Simulation summary

1. lithium iodide (LiI) in Cmcm: r2SCAN+rVV10 calculated density 3.75 g/cm^3, cohesive energy of the solid 2.85 eV/atom [measured: LiI (Fm-3m): density 4.061 g/cm³ (single crystal, 298 K), cohesive energy 130 kcal/mol (heat of vaporization)]
2. Nb2Ir2BeGa2 in P-4m2: DFT (r2SCAN) heat of formation -0.53 eV/atom
3. diopside (calcium magnesium metasilicate) in C2/c: DFT (r2SCAN) calculated density 3.27 g/cm^3, energy above the lowest-energy combination of other phases -16 meV/atom, cohesive energy of the solid 6.21 eV/atom [measured: density 3.29 g/cm³ (diopside, typical natural mineral)]
4. PbGaTaO6 in P312: hybrid DFT (HSE06) theoretical minimum direct band gap 2.89 eV
5. yavapaiite-type BaGeP2O8 in C2/m: DFT (PBE) average volume per atom 13.6 Å³ per atom [measured: volume 12.95 Å³/atom (293 K, diffraction)]
6. Tl2CdSnTe4 in I-42m, element: Tl: PBEsol, harmonic lowest Γ-point optical phonon frequency (PBEsol, negative if imaginary) 24 cm^-1, highest zone-centre vibrational frequency in PBEsol neglecting LO–TO splitting 183 cm^-1, min ωph(q) over cell-doubling q (PBEsol, < 0 if imaginary) 18 cm^-1, PBEsol frequency of the most unstable phonon mode (negative, or 0 if no mode is unstable) 0 cm^-1, highest phonon frequency calculated with PBEsol 183 cm^-1, mean vibrational frequency calculated with the PBEsol functional 78 cm^-1
7. V2CrO6 in P42nm: r2SCAN+U total magnetic moment per atom 0.44 μ_B/atom
8. Sm2Au9In3 in P-4m2: DFT (r2SCAN) calculated density 14.16 g/cm^3, DOS(EF) 0.364 per eV per atom
9. CuKC2 in P42/mmc: Slack's formula on r2SCAN's elastic constants lattice thermal conductivity estimated with the Slack equation at 300 K 0.6 W/m·K
10. LiCrBr3 in R3c: r2SCAN+rVV10 calculated density 4.27 g/cm^3, energy above the lowest-energy combination of other phases 41 meV/atom, cohesive energy of the solid 3.21 eV/atom, DOS(EF) 0.23 per eV per atom
11. LuAgK2Cl6 in Fm-3m: hybrid DFT (HSE06) average volume per atom 29.7 Å³ per atom
12. IrSn2CsS6 in C2/m: DFT (PBE) theoretical bandgap energy 1.61 eV
13. spinel Rh2MgO4 in Fd-3m: DFT (r2SCAN) total magnetic moment per atom 0.00 μ_B/atom
14. copper(I) chloride (CuCl) in P63: hybrid DFT (HSE06) theoretical bandgap energy 3.26 eV [measured: CuCl (F-43m): band gap 3.4 eV]
15. ruthenium tetraphosphide (RuP4) in C2221: DFT (r2SCAN) calculated density 4.81 g/cm^3, energy above the lowest-energy combination of other phases 37 meV/atom, cohesive energy of the solid 4.46 eV/atom [measured: RuP4 (r (CdP4 type), P21/c): density 4.86 g/cm³ (298 K, X-ray density)]
16. MnBaSbAs in Cmcm: DFT (r2SCAN) heat of formation -0.85 eV/atom